With r2SCAN meta-GGA, we obtain for Zn5OS4 (I-4m2) a lattice contribution to the thermal conductivity along a at 300 K (Boltzmann transport, r2SCAN functional) of 17.36 W m⁻¹ K⁻¹, a lattice contribution to the thermal conductivity along b at 300 K (Boltzmann transport, r2SCAN meta-GGA) of 17.36 W m⁻¹ K⁻¹, a lattice contribution to the c-axis thermal conductivity at 300 K from Boltzmann transport theory at the r2SCAN level of 13.72 W m⁻¹ K⁻¹, a thermal-conductivity-weighted median phonon mean free path at 300 K from r2SCAN BTE calculations of 195.3 nm, a mean κ_lat at 300 K with no phonon–isotope scattering (r2SCAN phonon BTE) of 16.81 W m⁻¹ K⁻¹ and a r2SCAN BTE 4ph share of heat-carrying phonon scattering at T = 300 K of 14.3 %.
With r2SCAN meta-GGA, we obtain for Y2HgO4 (C2/m) a lattice contribution to the thermal conductivity along a at 300 K (Boltzmann transport, r2SCAN functional) of 5.17 W m⁻¹ K⁻¹, a lattice contribution to the thermal conductivity along b at 300 K (Boltzmann transport, r2SCAN meta-GGA) of 5.12 W m⁻¹ K⁻¹, a lattice contribution to the c-axis thermal conductivity at 300 K from Boltzmann transport theory at the r2SCAN level of 4.89 W m⁻¹ K⁻¹, a thermal-conductivity-weighted median phonon mean free path at 300 K from r2SCAN BTE calculations of 44.4 nm, a mean κ_lat at 300 K with no phonon–isotope scattering (r2SCAN phonon BTE) of 4.81 W m⁻¹ K⁻¹ and a r2SCAN BTE 4ph share of heat-carrying phonon scattering at T = 300 K of 6.9 %.
Calculations on Pd12Cu6Te (R-3) with r2SCAN meta-GGA (remark: without scattering by electrons; metallic, and in good metals electrons carry most of the heat; the lattice part leaves out scattering by electrons, so may be too high) yield a lattice contribution to the thermal conductivity along a at 300 K (Boltzmann transport, r2SCAN functional) of 1.77 W m⁻¹ K⁻¹, a lattice contribution to the thermal conductivity along b at 300 K (Boltzmann transport, r2SCAN meta-GGA) of 1.77 W m⁻¹ K⁻¹, a lattice contribution to the c-axis thermal conductivity at 300 K from Boltzmann transport theory at the r2SCAN level of 1.77 W m⁻¹ K⁻¹, a mean κ_lat at 300 K with no phonon–isotope scattering (r2SCAN phonon BTE) of 1.77 W m⁻¹ K⁻¹ and a max. principal κL (300 K, BTE, r2SCAN) of 1.77 W m⁻¹ K⁻¹.
Calculations on ZnGeAsP (I2_12_12_1) with r2SCAN meta-GGA yield a lattice contribution to the thermal conductivity along a at 300 K (Boltzmann transport, r2SCAN functional) of 22.28 W m⁻¹ K⁻¹, a lattice contribution to the thermal conductivity along b at 300 K (Boltzmann transport, r2SCAN meta-GGA) of 23.37 W m⁻¹ K⁻¹, a lattice contribution to the c-axis thermal conductivity at 300 K from Boltzmann transport theory at the r2SCAN level of 22.33 W m⁻¹ K⁻¹, a thermal-conductivity-weighted median phonon mean free path at 300 K from r2SCAN BTE calculations of 297.3 nm, a mean κ_lat at 300 K with no phonon–isotope scattering (r2SCAN phonon BTE) of 23.60 W m⁻¹ K⁻¹ and a r2SCAN BTE 4ph share of heat-carrying phonon scattering at T = 300 K of 7.6 %.
With r2SCAN meta-GGA, we obtain for BaMg2F6 (P4/mmm) a lattice contribution to the thermal conductivity along a at 300 K (Boltzmann transport, r2SCAN functional) of 4.52 W m⁻¹ K⁻¹, a lattice contribution to the thermal conductivity along b at 300 K (Boltzmann transport, r2SCAN meta-GGA) of 4.52 W m⁻¹ K⁻¹, a lattice contribution to the c-axis thermal conductivity at 300 K from Boltzmann transport theory at the r2SCAN level of 2.23 W m⁻¹ K⁻¹, a thermal-conductivity-weighted median phonon mean free path at 300 K from r2SCAN BTE calculations of 20.2 nm, a mean κ_lat at 300 K with no phonon–isotope scattering (r2SCAN phonon BTE) of 3.77 W m⁻¹ K⁻¹ and a r2SCAN BTE 4ph share of heat-carrying phonon scattering at T = 300 K of 17.6 %.
With r2SCAN meta-GGA, we obtain for NdFeO3 (Pnma) (remark: without scattering by spins) a lattice contribution to the thermal conductivity along a at 300 K (Boltzmann transport, r2SCAN functional) of 4.43 W m⁻¹ K⁻¹, a lattice contribution to the thermal conductivity along b at 300 K (Boltzmann transport, r2SCAN meta-GGA) of 5.77 W m⁻¹ K⁻¹, a lattice contribution to the c-axis thermal conductivity at 300 K from Boltzmann transport theory at the r2SCAN level of 5.74 W m⁻¹ K⁻¹, a mean κ_lat at 300 K with no phonon–isotope scattering (r2SCAN phonon BTE) of 5.36 W m⁻¹ K⁻¹ and a max. principal κL (300 K, BTE, r2SCAN) of 5.77 W m⁻¹ K⁻¹.
Calculations on scheelite-type CaMoO4 (I41/a) with r2SCAN meta-GGA yield a lattice contribution to the thermal conductivity along a at 300 K (Boltzmann transport, r2SCAN functional) of 3.60 W m⁻¹ K⁻¹, a lattice contribution to the thermal conductivity along b at 300 K (Boltzmann transport, r2SCAN meta-GGA) of 3.60 W m⁻¹ K⁻¹, a lattice contribution to the c-axis thermal conductivity at 300 K from Boltzmann transport theory at the r2SCAN level of 3.30 W m⁻¹ K⁻¹, a thermal-conductivity-weighted median phonon mean free path at 300 K from r2SCAN BTE calculations of 12.5 nm, a mean κ_lat at 300 K with no phonon–isotope scattering (r2SCAN phonon BTE) of 3.53 W m⁻¹ K⁻¹ and a r2SCAN BTE 4ph share of heat-carrying phonon scattering at T = 300 K of 5.6 %. Experimentally, it has a thermal conductivity of 3.95 W/(m K) (in the basal plane, 295 K, quoted from Flournoy and Brixner 1965) and a thermal conductivity of 3.8 W/(m K) (tetragonal, along c, 300 K).
With r2SCAN+rVV10, we obtain for As2TeSe2 (C2/m) a lattice contribution to the thermal conductivity along a at 300 K (Boltzmann transport, r2SCAN functional) of 0.62 W m⁻¹ K⁻¹, a lattice contribution to the thermal conductivity along b at 300 K (Boltzmann transport, r2SCAN meta-GGA) of 2.73 W m⁻¹ K⁻¹, a lattice contribution to the c-axis thermal conductivity at 300 K from Boltzmann transport theory at the r2SCAN level of 0.83 W m⁻¹ K⁻¹, a thermal-conductivity-weighted median phonon mean free path at 300 K from r2SCAN BTE calculations of 9.5 nm, a mean κ_lat at 300 K with no phonon–isotope scattering (r2SCAN phonon BTE) of 1.39 W m⁻¹ K⁻¹ and a r2SCAN BTE 4ph share of heat-carrying phonon scattering at T = 300 K of 11.0 %.
With r2SCAN meta-GGA, we obtain for RuP4 (C222_1) a lattice contribution to the thermal conductivity along a at 300 K (Boltzmann transport, r2SCAN functional) of 31.70 W m⁻¹ K⁻¹, a lattice contribution to the thermal conductivity along b at 300 K (Boltzmann transport, r2SCAN meta-GGA) of 27.64 W m⁻¹ K⁻¹, a lattice contribution to the c-axis thermal conductivity at 300 K from Boltzmann transport theory at the r2SCAN level of 23.18 W m⁻¹ K⁻¹, a thermal-conductivity-weighted median phonon mean free path at 300 K from r2SCAN BTE calculations of 97.2 nm, a mean κ_lat at 300 K with no phonon–isotope scattering (r2SCAN phonon BTE) of 28.52 W m⁻¹ K⁻¹ and a r2SCAN BTE 4ph share of heat-carrying phonon scattering at T = 300 K of 1.9 %.
Calculations on HgBe2Te3 (Cc) with r2SCAN meta-GGA yield a lattice contribution to the thermal conductivity along a at 300 K (Boltzmann transport, r2SCAN functional) of 3.01 W m⁻¹ K⁻¹, a lattice contribution to the thermal conductivity along b at 300 K (Boltzmann transport, r2SCAN meta-GGA) of 2.77 W m⁻¹ K⁻¹, a lattice contribution to the c-axis thermal conductivity at 300 K from Boltzmann transport theory at the r2SCAN level of 2.86 W m⁻¹ K⁻¹, a thermal-conductivity-weighted median phonon mean free path at 300 K from r2SCAN BTE calculations of 206.2 nm, a mean κ_lat at 300 K with no phonon–isotope scattering (r2SCAN phonon BTE) of 2.93 W m⁻¹ K⁻¹ and a r2SCAN BTE 4ph share of heat-carrying phonon scattering at T = 300 K of 16.1 %.
With r2SCAN meta-GGA, we obtain for 2H-GaAs a lattice contribution to the thermal conductivity along a at 300 K (Boltzmann transport, r2SCAN functional) of 38.52 W m⁻¹ K⁻¹, a lattice contribution to the thermal conductivity along b at 300 K (Boltzmann transport, r2SCAN meta-GGA) of 38.52 W m⁻¹ K⁻¹, a lattice contribution to the c-axis thermal conductivity at 300 K from Boltzmann transport theory at the r2SCAN level of 36.54 W m⁻¹ K⁻¹, a thermal-conductivity-weighted median phonon mean free path at 300 K from r2SCAN BTE calculations of 144.0 nm, a mean κ_lat at 300 K with no phonon–isotope scattering (r2SCAN phonon BTE) of 38.71 W m⁻¹ K⁻¹ and a r2SCAN BTE 4ph share of heat-carrying phonon scattering at T = 300 K of 10.0 %. Experiment gives GaAs (F-43m) a thermal conductivity of 0.455 W/(cm K), or 45.5 W/(m K). Experiment gives GaAs (phase not stated) a thermal conductivity of 45 W/(m K) (undoped, lattice thermal conductivity).
With r2SCAN meta-GGA, we obtain for MgGe2O5 (Cmcm) a lattice contribution to the thermal conductivity along a at 300 K (Boltzmann transport, r2SCAN functional) of 6.23 W m⁻¹ K⁻¹, a lattice contribution to the thermal conductivity along b at 300 K (Boltzmann transport, r2SCAN meta-GGA) of 7.00 W m⁻¹ K⁻¹, a lattice contribution to the c-axis thermal conductivity at 300 K from Boltzmann transport theory at the r2SCAN level of 7.16 W m⁻¹ K⁻¹, a thermal-conductivity-weighted median phonon mean free path at 300 K from r2SCAN BTE calculations of 48.9 nm, a mean κ_lat at 300 K with no phonon–isotope scattering (r2SCAN phonon BTE) of 6.85 W m⁻¹ K⁻¹ and a r2SCAN BTE 4ph share of heat-carrying phonon scattering at T = 300 K of 8.7 %.
With r2SCAN+rVV10, we obtain for In2AlP3 (I-4m2) a lattice contribution to the thermal conductivity along a at 300 K (Boltzmann transport, r2SCAN functional) of 38.56 W m⁻¹ K⁻¹, a lattice contribution to the thermal conductivity along b at 300 K (Boltzmann transport, r2SCAN meta-GGA) of 38.56 W m⁻¹ K⁻¹, a lattice contribution to the c-axis thermal conductivity at 300 K from Boltzmann transport theory at the r2SCAN level of 26.10 W m⁻¹ K⁻¹, a thermal-conductivity-weighted median phonon mean free path at 300 K from r2SCAN BTE calculations of 543.3 nm, a mean κ_lat at 300 K with no phonon–isotope scattering (r2SCAN phonon BTE) of 34.50 W m⁻¹ K⁻¹ and a r2SCAN+rVV10 four-phonon scattering fraction for heat-carrying modes at 300 K of 11.8 %.
With r2SCAN+rVV10, we obtain for AgCuZnGeTe4 (I-4) (remark: without scattering by electrons) a lattice contribution to the thermal conductivity along a at 300 K (Boltzmann transport, r2SCAN functional) of 3.40 W m⁻¹ K⁻¹, a lattice contribution to the thermal conductivity along b at 300 K (Boltzmann transport, r2SCAN meta-GGA) of 3.40 W m⁻¹ K⁻¹, a lattice contribution to the c-axis thermal conductivity at 300 K from Boltzmann transport theory at the r2SCAN level of 2.82 W m⁻¹ K⁻¹, a mean κ_lat at 300 K with no phonon–isotope scattering (r2SCAN phonon BTE) of 3.24 W m⁻¹ K⁻¹ and a max. principal κL (300 K, BTE, r2SCAN) of 3.40 W m⁻¹ K⁻¹.
Calculations on M-type GdTaO4 with r2SCAN meta-GGA (remark: without scattering by spins) yield a lattice contribution to the thermal conductivity along a at 300 K (Boltzmann transport, r2SCAN functional) of 6.22 W m⁻¹ K⁻¹, a lattice contribution to the thermal conductivity along b at 300 K (Boltzmann transport, r2SCAN meta-GGA) of 4.34 W m⁻¹ K⁻¹, a lattice contribution to the c-axis thermal conductivity at 300 K from Boltzmann transport theory at the r2SCAN level of 6.26 W m⁻¹ K⁻¹, a mean κ_lat at 300 K with no phonon–isotope scattering (r2SCAN phonon BTE) of 5.49 W m⁻¹ K⁻¹ and a max. principal κL (300 K, BTE, r2SCAN) of 6.34 W m⁻¹ K⁻¹.
With r2SCAN meta-GGA, we obtain for Ga3O3(AsO4) (R3m) a lattice contribution to the thermal conductivity along a at 300 K (Boltzmann transport, r2SCAN functional) of 4.91 W m⁻¹ K⁻¹, a lattice contribution to the thermal conductivity along b at 300 K (Boltzmann transport, r2SCAN meta-GGA) of 4.91 W m⁻¹ K⁻¹, a lattice contribution to the c-axis thermal conductivity at 300 K from Boltzmann transport theory at the r2SCAN level of 5.16 W m⁻¹ K⁻¹, a thermal-conductivity-weighted median phonon mean free path at 300 K from r2SCAN BTE calculations of 29.1 nm, a mean κ_lat at 300 K with no phonon–isotope scattering (r2SCAN phonon BTE) of 5.01 W m⁻¹ K⁻¹ and a r2SCAN BTE 4ph share of heat-carrying phonon scattering at T = 300 K of 20.5 %.
Calculations on α-GeSe (Pnma) with r2SCAN+rVV10 yield a lattice contribution to the thermal conductivity along a at 300 K (Boltzmann transport, r2SCAN functional) of 1.40 W m⁻¹ K⁻¹, a lattice contribution to the thermal conductivity along b at 300 K (Boltzmann transport, r2SCAN meta-GGA) of 9.00 W m⁻¹ K⁻¹, a lattice contribution to the c-axis thermal conductivity at 300 K from Boltzmann transport theory at the r2SCAN level of 3.64 W m⁻¹ K⁻¹, a thermal-conductivity-weighted median phonon mean free path at 300 K from r2SCAN BTE calculations of 23.9 nm, a mean κ_lat at 300 K with no phonon–isotope scattering (r2SCAN phonon BTE) of 4.93 W m⁻¹ K⁻¹ and a r2SCAN BTE 4ph share of heat-carrying phonon scattering at T = 300 K of 12.2 %. As measured, it has a thermal conductivity of 1.57 W/(m K) (polycrystal, 94% dense, 300 K, laser flash) and a thermal conductivity of 2.5 W/(m K) (300 K).
With r2SCAN+rVV10, we obtain for TiS3 (P2_1/m) a lattice contribution to the thermal conductivity along a at 300 K (Boltzmann transport, r2SCAN functional) of 7.64 W m⁻¹ K⁻¹, a lattice contribution to the thermal conductivity along b at 300 K (Boltzmann transport, r2SCAN meta-GGA) of 15.96 W m⁻¹ K⁻¹, a lattice contribution to the c-axis thermal conductivity at 300 K from Boltzmann transport theory at the r2SCAN level of 1.77 W m⁻¹ K⁻¹, a thermal-conductivity-weighted median phonon mean free path at 300 K from r2SCAN BTE calculations of 33.8 nm, a mean κ_lat at 300 K with no phonon–isotope scattering (r2SCAN phonon BTE) of 8.48 W m⁻¹ K⁻¹ and a r2SCAN BTE 4ph share of heat-carrying phonon scattering at T = 300 K of 12.0 %. Experimentally, it has a thermal conductivity of 3.5 W/(m K) (polycrystal, 95% dense, laser flash diffusivity from 323 K) and a thermal conductivity of 3.7 W/(m K) (polycrystal, 95% dense, 325 K, laser flash diffusivity).
With r2SCAN meta-GGA, we obtain for monoclinic Dy2O3 a lattice contribution to the thermal conductivity along a at 300 K (Boltzmann transport, r2SCAN functional) of 3.69 W m⁻¹ K⁻¹, a lattice contribution to the thermal conductivity along b at 300 K (Boltzmann transport, r2SCAN meta-GGA) of 4.57 W m⁻¹ K⁻¹, a lattice contribution to the c-axis thermal conductivity at 300 K from Boltzmann transport theory at the r2SCAN level of 3.43 W m⁻¹ K⁻¹, a thermal-conductivity-weighted median phonon mean free path at 300 K from r2SCAN BTE calculations of 27.9 nm, a mean κ_lat at 300 K with no phonon–isotope scattering (r2SCAN phonon BTE) of 3.91 W m⁻¹ K⁻¹ and a proportion of the scattering of heat-conducting phonons due to four-phonon processes at 300 K with the r²SCAN meta-GGA of 10.8 %.
With r2SCAN meta-GGA, we obtain for inverse spinel Zn2SnO4 (Imma) a lattice contribution to the thermal conductivity along a at 300 K (Boltzmann transport, r2SCAN functional) of 12.06 W m⁻¹ K⁻¹, a lattice contribution to the thermal conductivity along b at 300 K (Boltzmann transport, r2SCAN meta-GGA) of 14.96 W m⁻¹ K⁻¹, a lattice contribution to the c-axis thermal conductivity at 300 K from Boltzmann transport theory at the r2SCAN level of 11.42 W m⁻¹ K⁻¹, a thermal-conductivity-weighted median phonon mean free path at 300 K from r2SCAN BTE calculations of 139.7 nm, a mean κ_lat at 300 K with no phonon–isotope scattering (r2SCAN phonon BTE) of 13.05 W m⁻¹ K⁻¹ and a r2SCAN BTE 4ph share of heat-carrying phonon scattering at T = 300 K of 6.9 %.
With r2SCAN+rVV10, we obtain for chalcopyrite MgGeAs2 a lattice contribution to the thermal conductivity along a at 300 K (Boltzmann transport, r2SCAN functional) of 14.24 W m⁻¹ K⁻¹, a lattice contribution to the thermal conductivity along b at 300 K (Boltzmann transport, r2SCAN meta-GGA) of 14.24 W m⁻¹ K⁻¹, a lattice contribution to the c-axis thermal conductivity at 300 K from Boltzmann transport theory at the r2SCAN level of 15.93 W m⁻¹ K⁻¹, a thermal-conductivity-weighted median phonon mean free path at 300 K from r2SCAN BTE calculations of 166.6 nm, a mean κ_lat at 300 K with no phonon–isotope scattering (r2SCAN phonon BTE) of 15.12 W m⁻¹ K⁻¹ and a r2SCAN BTE 4ph share of heat-carrying phonon scattering at T = 300 K of 10.0 %.
Calculations on FeGa2S4 (P-3m1) with r2SCAN+rVV10 (remark: without scattering by spins) yield a lattice contribution to the thermal conductivity along a at 300 K (Boltzmann transport, r2SCAN functional) of 11.23 W m⁻¹ K⁻¹, a lattice contribution to the thermal conductivity along b at 300 K (Boltzmann transport, r2SCAN meta-GGA) of 11.23 W m⁻¹ K⁻¹, a lattice contribution to the c-axis thermal conductivity at 300 K from Boltzmann transport theory at the r2SCAN level of 1.93 W m⁻¹ K⁻¹, a mean κ_lat at 300 K with no phonon–isotope scattering (r2SCAN phonon BTE) of 8.23 W m⁻¹ K⁻¹ and a vdW-corrected r2SCAN phonon thermal conductivity κph in the direction of best heat conduction at 300 K of 11.2 W m⁻¹ K⁻¹.
Calculations on Cu2CdSnTe2Se2 (C2) with r2SCAN+rVV10 yield a lattice contribution to the thermal conductivity along a at 300 K (Boltzmann transport, r2SCAN functional) of 3.67 W m⁻¹ K⁻¹, a lattice contribution to the thermal conductivity along b at 300 K (Boltzmann transport, r2SCAN meta-GGA) of 4.12 W m⁻¹ K⁻¹, a lattice contribution to the c-axis thermal conductivity at 300 K from Boltzmann transport theory at the r2SCAN level of 4.18 W m⁻¹ K⁻¹, a thermal-conductivity-weighted median phonon mean free path at 300 K from r2SCAN BTE calculations of 111.6 nm, a mean κ_lat at 300 K with no phonon–isotope scattering (r2SCAN phonon BTE) of 3.96 W m⁻¹ K⁻¹ and a r2SCAN BTE 4ph share of heat-carrying phonon scattering at T = 300 K of 17.4 %.
With r2SCAN+rVV10, we obtain for chalcopyrite AgGaSe2 (I-42d) a lattice contribution to the thermal conductivity along a at 300 K (Boltzmann transport, r2SCAN functional) of 0.71 W m⁻¹ K⁻¹, a lattice contribution to the thermal conductivity along b at 300 K (Boltzmann transport, r2SCAN meta-GGA) of 0.71 W m⁻¹ K⁻¹, a lattice contribution to the c-axis thermal conductivity at 300 K from Boltzmann transport theory at the r2SCAN level of 0.62 W m⁻¹ K⁻¹, a thermal-conductivity-weighted median phonon mean free path at 300 K from r2SCAN BTE calculations of 4.2 nm, a mean κ_lat at 300 K with no phonon–isotope scattering (r2SCAN phonon BTE) of 0.69 W m⁻¹ K⁻¹ and a r2SCAN BTE 4ph share of heat-carrying phonon scattering at T = 300 K of 34.4 %. In experiments on AgGaSe2 (I-42d), the thermal conductivity is 1.1 W/(m K) (single crystal, in the basal plane) and the thermal conductivity is 1 W/(m K) (single crystal, along c).
With r2SCAN meta-GGA, we obtain for AgZnInSe3 (Cm) a lattice contribution to the thermal conductivity along a at 300 K (Boltzmann transport, r2SCAN functional) of 1.63 W m⁻¹ K⁻¹, a lattice contribution to the thermal conductivity along b at 300 K (Boltzmann transport, r2SCAN meta-GGA) of 2.06 W m⁻¹ K⁻¹, a lattice contribution to the c-axis thermal conductivity at 300 K from Boltzmann transport theory at the r2SCAN level of 1.62 W m⁻¹ K⁻¹, a thermal-conductivity-weighted median phonon mean free path at 300 K from r2SCAN BTE calculations of 52.9 nm, a mean κ_lat at 300 K with no phonon–isotope scattering (r2SCAN phonon BTE) of 1.80 W m⁻¹ K⁻¹ and a r2SCAN BTE 4ph share of heat-carrying phonon scattering at T = 300 K of 31.0 %.
Calculations on Th2N2Te (I4/mmm) with r2SCAN meta-GGA yield a lattice contribution to the thermal conductivity along a at 300 K (Boltzmann transport, r2SCAN functional) of 14.49 W m⁻¹ K⁻¹, a lattice contribution to the thermal conductivity along b at 300 K (Boltzmann transport, r2SCAN meta-GGA) of 14.49 W m⁻¹ K⁻¹, a lattice contribution to the c-axis thermal conductivity at 300 K from Boltzmann transport theory at the r2SCAN level of 2.87 W m⁻¹ K⁻¹, a thermal-conductivity-weighted median phonon mean free path at 300 K from r2SCAN BTE calculations of 20.8 nm, a mean κ_lat at 300 K with no phonon–isotope scattering (r2SCAN phonon BTE) of 10.74 W m⁻¹ K⁻¹ and a r2SCAN BTE 4ph share of heat-carrying phonon scattering at T = 300 K of 13.4 %.
With r2SCAN meta-GGA, we obtain for SrMg3SnN4 (Cm) a lattice contribution to the thermal conductivity along a at 300 K (Boltzmann transport, r2SCAN functional) of 4.31 W m⁻¹ K⁻¹, a lattice contribution to the thermal conductivity along b at 300 K (Boltzmann transport, r2SCAN meta-GGA) of 8.98 W m⁻¹ K⁻¹, a lattice contribution to the c-axis thermal conductivity at 300 K from Boltzmann transport theory at the r2SCAN level of 3.77 W m⁻¹ K⁻¹, a thermal-conductivity-weighted median phonon mean free path at 300 K from r2SCAN BTE calculations of 16.4 nm, a mean κ_lat at 300 K with no phonon–isotope scattering (r2SCAN phonon BTE) of 5.81 W m⁻¹ K⁻¹ and a r2SCAN BTE 4ph share of heat-carrying phonon scattering at T = 300 K of 11.2 %.
With r2SCAN meta-GGA, we obtain for Cu2CdSiTe2Se2 (Fmm2) a lattice contribution to the thermal conductivity along a at 300 K (Boltzmann transport, r2SCAN functional) of 3.20 W m⁻¹ K⁻¹, a lattice contribution to the thermal conductivity along b at 300 K (Boltzmann transport, r2SCAN meta-GGA) of 3.35 W m⁻¹ K⁻¹, a lattice contribution to the c-axis thermal conductivity at 300 K from Boltzmann transport theory at the r2SCAN level of 2.66 W m⁻¹ K⁻¹, a thermal-conductivity-weighted median phonon mean free path at 300 K from r2SCAN BTE calculations of 106.7 nm, a mean κ_lat at 300 K with no phonon–isotope scattering (r2SCAN phonon BTE) of 3.11 W m⁻¹ K⁻¹ and a r2SCAN BTE 4ph share of heat-carrying phonon scattering at T = 300 K of 14.4 %.
Calculations on La3AsS6 (Cmc2_1) with r2SCAN+rVV10 yield a lattice contribution to the thermal conductivity along a at 300 K (Boltzmann transport, r2SCAN functional) of 1.27 W m⁻¹ K⁻¹, a lattice contribution to the thermal conductivity along b at 300 K (Boltzmann transport, r2SCAN meta-GGA) of 1.35 W m⁻¹ K⁻¹, a lattice contribution to the c-axis thermal conductivity at 300 K from Boltzmann transport theory at the r2SCAN level of 1.33 W m⁻¹ K⁻¹, a thermal-conductivity-weighted median phonon mean free path at 300 K from r2SCAN BTE calculations of 28.5 nm, a mean κ_lat at 300 K with no phonon–isotope scattering (r2SCAN phonon BTE) of 1.32 W m⁻¹ K⁻¹ and a r2SCAN BTE 4ph share of heat-carrying phonon scattering at T = 300 K of 12.3 %.
Calculations on Mg2CdZnO4 (I-42m) with r2SCAN meta-GGA yield a lattice contribution to the thermal conductivity along a at 300 K (Boltzmann transport, r2SCAN functional) of 25.45 W m⁻¹ K⁻¹, a lattice contribution to the thermal conductivity along b at 300 K (Boltzmann transport, r2SCAN meta-GGA) of 25.45 W m⁻¹ K⁻¹, a lattice contribution to the c-axis thermal conductivity at 300 K from Boltzmann transport theory at the r2SCAN level of 14.47 W m⁻¹ K⁻¹, a thermal-conductivity-weighted median phonon mean free path at 300 K from r2SCAN BTE calculations of 71.7 nm, a mean κ_lat at 300 K with no phonon–isotope scattering (r2SCAN phonon BTE) of 23.00 W m⁻¹ K⁻¹ and a r2SCAN BTE 4ph share of heat-carrying phonon scattering at T = 300 K of 6.6 %.
With r2SCAN meta-GGA, we obtain for ScCrVSe4 (Cm) (remark: without scattering by spins) a lattice contribution to the thermal conductivity along a at 300 K (Boltzmann transport, r2SCAN functional) of 4.59 W m⁻¹ K⁻¹, a lattice contribution to the thermal conductivity along b at 300 K (Boltzmann transport, r2SCAN meta-GGA) of 7.47 W m⁻¹ K⁻¹, a lattice contribution to the c-axis thermal conductivity at 300 K from Boltzmann transport theory at the r2SCAN level of 4.96 W m⁻¹ K⁻¹, a mean κ_lat at 300 K with no phonon–isotope scattering (r2SCAN phonon BTE) of 5.95 W m⁻¹ K⁻¹ and a max. principal κL (300 K, BTE, r2SCAN) of 7.47 W m⁻¹ K⁻¹.
With r2SCAN+rVV10, we obtain for Cu2S (P43212) a lattice contribution to the thermal conductivity along a at 300 K (Boltzmann transport, r2SCAN functional) of 1.32 W m⁻¹ K⁻¹, a lattice contribution to the thermal conductivity along b at 300 K (Boltzmann transport, r2SCAN meta-GGA) of 1.32 W m⁻¹ K⁻¹, a lattice contribution to the c-axis thermal conductivity at 300 K from Boltzmann transport theory at the r2SCAN level of 1.01 W m⁻¹ K⁻¹, a thermal-conductivity-weighted median phonon mean free path at 300 K from r2SCAN BTE calculations of 13.3 nm, a mean κ_lat at 300 K with no phonon–isotope scattering (r2SCAN phonon BTE) of 1.22 W m⁻¹ K⁻¹ and a r2SCAN BTE 4ph share of heat-carrying phonon scattering at T = 300 K of 15.3 %. In experiments on Cu2S (phase not stated), the thermal conductivity is 0.00418 W/(cm K), or 0.418 W/(m K) (293.2 K).